zinc vanadium oxide ZnV2O6 [C2/m], +2.4% biaxial strain in the (100) plane | PBE (remark: doubtful: this method may have relaxed the cell to another structure than the given one) | energy relative to the unstrained cell: 8.803 meV/atom | mean in-plane stress, positive in tension: 4.535 GPa
InAsAl2P4 [P3m1] | PBEsol | volume: 22.0 Å³/atom
PbBi2TiO6 [R3], +1% biaxial strain in the (0001) plane | PBE0 (remark: doubtful: the k-points may have missed a band edge, or a crossing of bands) | theoretical smallest direct gap: 4.078 eV
rock-salt BaSe, +0.75% biaxial strain in the (001) plane | PBE+D3(BJ) | energy relative to the unstrained cell: 1.238 meV/atom | mean in-plane stress, positive in tension: 0.720 GPa
Rb5PBr2 [P4/mmm] | PBEsol | volume: 59.0 Å³/atom
BN [F-43m] | PET-OMat-S+D3(BJ) (machine-learned potential) | Vickers hardness (empirical estimate): 55.07 GPa | longitudinal speed of sound in a polycrystal: 15.67 km/s | transverse speed of sound in a polycrystal: 10.18 km/s | elastic Debye temperature: 1844 K; vs experiment: Vickers hardness 47 GPa (cubic), longitudinal speed of sound 16365 m/s (cubic, polycrystal, sintered single-phase compact), transverse speed of sound 11200 m/s, or 11.2 km/s (zinc blende, orientational average, inelastic X-ray scattering), Debye temperature 1700 K (zincblende)
vacancy-ordered double perovskite ZrCs2I6 | HSE06@PBE | theoretical smallest direct gap: 2.919 eV
titanium vanadium oxide TiVO4 [Pmmm], -1.5% biaxial strain in the (001) plane | PBE | longest distance from Ti to its first shell of neighbours: 2.012 Å | strain normal to the (001) plane: 0.545 %
cubic La2O3 [Ia-3] | PET-MAD-S 1.6 (machine-learned potential) | volume: 18.2 Å³/atom; vs experiment: volume 18.62 Å³/atom (diffraction)
intermetallic Co2Pt2PdNi [C2/m], +1% biaxial strain in the (001) plane | WC | net moment: 0.94 μB/atom
KYHf2O6 [Amm2], on the lattice of KLaHf2O6 | HSE06 | theoretical band gap: 5.61 eV
tin lead oxide SnPbO2 [P4mm], -3% biaxial strain in the (001) plane | PBE+D3(BJ) (remark: without LO-TO splitting) | top optical phonon: 481 cm-1
scandium niobium oxide ScNbO4 [P-4m2] | PBEsol | volume: 10.4 Å³/atom
GaBO2Se [Ima2] | PBE+D3(BJ) | hole mass (harmonic mean over directions): 2.481 m_e
ordered Ta0.25Nb0.75N [Pmm2] | PBE | energy of formation: -1.14 eV/atom
ordered Hf0.5Ti0.5Si2 [Amm2], -1.2% biaxial strain in the (010) plane | PBE | lattice constant a: 3.573 Å | lattice constant b: 3.643 Å | lattice constant c: 13.96 Å | density: 6.189 g/cm³ | mean distance to the nearest neighbour: 2.529 Å | shortest distance from Hf to its first shell of neighbours: 2.668 Å
ZnSiO3 [C2/m] | rigid-ion Morse (force field) (remark: doubtful: it relaxed to a cell whose proportions differ from the given one's by over 8%) | lowest optical phonon at the zone centre (negative if imaginary): 101.5 cm⁻¹
ordered Sn0.5Si0.5O2 [Cmmm] | MACE-MPA-0 (machine-learned potential) | volume: 10.2 Å³/atom
copper thallium sulfide Cu2TlS2 [I4/mmm] | rev-vdW-DF2 | volume: 19.0 Å³/atom; vs experiment: volume 19.09 Å³/atom (diffraction)
potassium niobium oxide KNbO3 [Amm2] | PW91 (remark: doubtful: it includes the strain energy of another functional's geometry) | energy relative to the Pm-3m structure: -9.21 meV/atom
potassium iron chloride KFeCl4 [P21/c], spins alternating (010) planes | PBE0 | theoretical band gap: 4.44 eV
intermetallic Fe3Al [P63/mmc], at 12 GPa | MACE-MPA-0 (machine-learned potential) | volume: 11.2 Å³/atom
P2Se5 [Fdd2] | HSE06 | theoretical band gap: 1.24 eV
gold indium antimonide Au2InSb [P4/mmm] | PBE | volume: 22.1 Å³/atom
molybdenum tin silicide MoSnSi [P3212], -2% biaxial strain in the (0001) plane | HSE06@PBE | theoretical smallest direct gap: 0.882 eV
TiSiO4 [F-43m] | MACE-MPA-0+D3(BJ) (machine-learned potential) | shear modulus (Hill average): 25.99 GPa | Young's modulus (Hill average): 72.10 GPa | elastic constant C11: 127.8 GPa | elastic constant C12: 95.69 GPa | elastic constant C44: 35.92 GPa | Poisson's ratio (Hill average): 0.387
LaLuAl2O6 [I-42m], +2.4% biaxial strain in the (100) plane, other dimensions held | PET-OMat-S (machine-learned potential) | energy relative to the unstrained cell: 17.41 meV/atom | mean in-plane stress, positive in tension: 10.36 GPa
intermetallic LiCo2Pb6 [P4/mbm] | PBE | lattice constant a: 6.862 Å | lattice constant c: 9.023 Å
MnS2 [Pnnm], +1.5% biaxial strain in the (001) plane | RPBE | net moment: 0.00 μB/atom
cadmium zinc sulfide CdZn2S3 [Imm2], +1% biaxial strain in the (100) plane, other dimensions held | PBE (remark: without LO-TO splitting) | top optical phonon: 299 cm-1
bismuth vanadium sulfide BiVS4 [P2/m], +3% biaxial strain in the (100) plane | PBE+D3(BJ) | density of states within about 0.2 eV of the Fermi level: 0.408 states/eV per atom | spin polarisation near the Fermi level: 50.15 % | largest spin moment on one atom: 0.367 μB | energy relative to the unstrained cell: 15.30 meV/atom | mean in-plane stress, positive in tension: 3.971 GPa
natroxalate (NaCO2), -1% uniaxial strain along [010] | PBEsol | static permittivity: 5.7